First-principles data

| formula | space group | system | expt. | method | remark | result |
|---|---|---|---|---|---|---|
| In3P2 | R-3m | - | - | HSE06 | - | DOS near EF (about ±0.2 eV) 0.189 states/eV per atom |
| Ti3AuAl2 | P4/mmm | - | - | r2SCAN+SOC | - | DOS near EF (about ±0.2 eV) 0.877 states/eV per atom |
| MoPt2-type VPt2 | Immm | -0.75% biaxial strain in the (010) plane | unstrained VPt2 (Immm): volume = 14.39 Å³/atom (diffraction) | HSEsol | - | mean atomic volume 13.8 Å³ per atom |
| AgKPo | P4/nmm | - | - | M06-SX | - | computed electronic band gap 0.74 eV |
| PbSb3Y4Zr4 | I4mm | - | - | HSE12s | - | computed electronic band gap 0.00 eV |
| Ni2RhTi3 | P4/mmm | - | - | PBEsol | without LO-TO splitting | ω_max(Γ) 265 cm⁻¹ |
| HfWCu | P4/nmm | - | - | HSE12 | without LO-TO splitting | ω_max(Γ) 225 cm⁻¹ |
| Ga2OsTi | F-43m | - | - | PBEsol+DMFT | - | highest long-lived on-site d-electron moment in the paramagnetic (PM) phase 0.065 μ_B; largest unscreened (instantaneous) d-shell local moment 1.582 μ_B; ratio of the quasiparticle effective mass to the band mass 1.055 |
| Cd2O3Sr | P-3m1 | - | - | r2SCAN | - | unit-cell parameter a 3.473 Å; lattice parameter c 8.242 Å; calculated density 6.952 g/cc; mean nearest-neighbour (NN) spacing 2.414 Å |
| TiWS2Te2 | P-6m2 | -2% uniaxial strain along [11-20] | - | r2SCAN+rVV10 | - | mean atomic volume 22.1 Å³ per atom |
| N2OTi2 | I4/mmm | - | - | CAM-B3LYP | - | computed minimum direct band gap 5.018 eV |
| AuZn5 | P-62m | -0.5% biaxial strain in the (0001) plane | - | MACE-MPA-0 (machine-learned potential) | - | mean atomic volume 15.1 Å³ per atom |